BaLu2S4 [Pnma] by DFT (r2SCAN) → K0 68 GPa
Zn3GaAl4 [R-3m] by DFT (r2SCAN) → K0 87 GPa
Cs4Cu6O5 [P63/m] by r2SCAN+U → K0 23 GPa
3R-MoS2 by r2SCAN+rVV10 → K0 58 GPa [measured: bulk modulus = 49 GPa (3-layer polytype, powder, 300 K, synchrotron X-ray diffraction)]
Ho2Pt [Pnma] by DFT (r2SCAN) → K0 79 GPa
Cu4Zn5CoS10 [R3m] by DFT (r2SCAN) → K0 82 GPa
MgSb2Se4 [Pnma] by DFT (r2SCAN) → K0 26 GPa
AgSe [Pbca] by DFT (r2SCAN) → K0 53 GPa
Zr2CN [I41/amd] by DFT (r2SCAN) → K0 247 GPa
Zn4Sn2SeS3Cl8 [Pm] by r2SCAN+rVV10 → K0 23 GPa
VCoAlB6 [Pbam] by DFT (r2SCAN) → K0 188 GPa
ReFeB [Pnma] by DFT (r2SCAN) → K0 291 GPa
CuCdGe3As5 [P1] by r2SCAN+rVV10 → K0 70 GPa
Ti2Sn8O5 [P21] by DFT (r2SCAN) → K0 52 GPa
Li2AgTaTe4 [P-42m] by DFT (r2SCAN) → K0 11 GPa
SrFe2Al4Si2 [P4/mmm] by DFT (r2SCAN) → K0 89 GPa